formula & symmetry & observed & method & result \\
\hline
SiZrN$_{2}$ & P4/mmm, No. 123 & - & DFT-PBEsol & electronic DOS in a window of about ±0.2 eV centered on the Fermi energy 0.417 states/eV per atom; average v$_{F}$ 7.377 10⁵ m/s \\
hcp tantalum & - & Ta (P-421m): volume = 18.41 Å³/atom (diffraction) & PET-OMAD-S (machine-learned potential) & average volume per atom 18.1 Å³ per atom \\